First-principles data

Formula; Symmetry; System; measured; Method; Remark; Result
hafnium disulfide (HfS2); Fd-3m, #227; -; HfS2 (1T layered, P-3m1): band gap 2.0 eV; r2SCAN; -; "theoretical widest gap near the Fermi level 0.943 eV; theoretical gap between filled and empty levels 0.943 eV"
BaCoS2O8; C2/m; neutral O vacancy (site 3 of 3), 36-atom cell; -; r2SCANh; -; "theoretical widest gap near the Fermi level 3.350 eV; theoretical gap between filled and empty levels 3.350 eV; net spin moment of the cell 9 μB; largest spin moment on one atom 2.702 μB"
ordered CdS0.4Se0.6; Cm, #8; neutral selenium vacancy defect (VSe) (site 1 of 3), 30-atom cell; -; HSE06; -; "theoretical widest gap near the Fermi level 1.703 eV; theoretical gap between filled and empty levels 1.703 eV"
Y2CI2; P-3m1, #164; neutral carbon vacancy defect (VC), 45-atom cell; -; TPSSh; doubtful: the k-mesh, or the interpolation on it, may be too coarse; "theoretical widest gap near the Fermi level 0.517 eV; theoretical gap between filled and empty levels 0.346 eV; net spin moment of the cell 2 μB; largest spin moment on one atom 0.092 μB"